We ran HSE12 on Zn3Y (Pm-3m) and found that its cell volume per atom is 19.7 Å3/atom. Experimentally, Zn3Y (Pnma) has a volume of 18.62 Å³/atom (diffraction).

We ran DFT (r2SCAN) on Sc2IrCu (Fm-3m) ((110) biaxial strain, ε = +1.6%) and found that its cell volume per atom is 17.0 Å3/atom.

When CaSrGaSi (Amm2) is calculated with PET-MAD-S 1.6 (machine-learned potential), the bulk modulus is 41 GPa.

When Bi2O2Te (I4/mmm) (+0.8% biaxial strain in the (110) plane) is calculated with DFT-PBEsol, the cell volume per atom is 20.1 Å3/atom.

When CdGa2O4 (Fd-3m) (on the lattice of CdIn2O4) is calculated with DFT (r2SCAN), the static dielectric constant κ is 27.4.

When Na2BiInSe4 (P2/m) is calculated with HSE12s, the cell volume per atom is 25.5 Å3/atom.

We ran DFT-PBEsol on MgZnSi2As4 (Pc) (remark: doubtful) and found that its electron effective mass is 0.13 m_0.

When Mn3ZnO4 (P-43m) is calculated with DFT-PBEsol (remark: not the ground state), the computed band gap Eg is 0.00 eV.

When SnSi3Ge6 (Cm) is calculated with SevenNet-0 (machine-learned potential), the minimum optical phonon frequency ω_min at the Γ point (imaginary modes negative) is 59.23 1/cm.

We ran PET-MAD-S 1.6 (machine-learned potential) on Fr2NbSeCl5 (I4mm) and found that its cell volume per atom is 31.8 Å3/atom.

When ZrTeHBr (R3m) (constrained to the ZrTeHI lattice) is calculated with rVV10, the minimum optical phonon frequency ω_min at the Γ point (imaginary modes negative) is 95.16 1/cm.

We ran DFT (LDA) on La4Se3S3 (Pmc2_1) (remark: doubtful: it includes the strain energy of another functional's geometry) and found that its enthalpy of formation is -2.17 eV per atom.

When Bi2S2Te (C2/m) is calculated with rVV10 (remark: doubtful: it relaxed to a cell whose proportions differ from the given one's by over 8%), the bulk modulus is 37 GPa.

We ran r2SCAN+rVV10 on TlGa3Al2P6 (P3m1) and found that its computed band gap Eg is 0.86 eV.

We ran DFT (LDA) on Zr2Au (I4/mcm) (remark: doubtful: it includes the strain energy of another functional's geometry) and found that its enthalpy of formation is -0.37 eV per atom.

We ran PET-MAD-S 1.6 (machine-learned potential) on Ca8AgPd3 (P422) and found that its enthalpy of formation is -0.43 eV per atom.

We ran DFT (r2SCAN) on FeBi2 (I4/mcm) and found that its magnetization M is 0.90 μB per atom.

We ran DFT (r2SCAN) on Ga2AlBP4 (Amm2) (-1.5% uniaxial strain along [010]) and found that its cell volume per atom is 17.9 Å3/atom.

We ran DFT-PBEsol on Ca2LaAgF8 (I4/mmm) and found that its cell volume per atom is 14.4 Å3/atom.

We ran hybrid DFT (HSE06) on CsAu2RhCl6 (R-3) (at a pressure of 6 GPa) and found that its computed band gap Eg is 2.75 eV.

We ran DFT (r2SCAN) on Y6SnSiC2 (Fm-3m) and found that its enthalpy of formation is -0.72 eV per atom.

We ran PET-OMAD-S (machine-learned potential) on HfTi5Mo2Ga4 (C2/m) ((001) biaxial strain, ε = +2.4%) and found that its cell volume per atom is 16.1 Å3/atom.

When Al4S4TeSe (Imm2) is calculated with r2SCAN+D4, the enthalpy of formation is -1.14 eV per atom.

When Ga3Al2N4P (Cm) is calculated with mBJ, the computed minimum direct energy gap is 1.486 eV.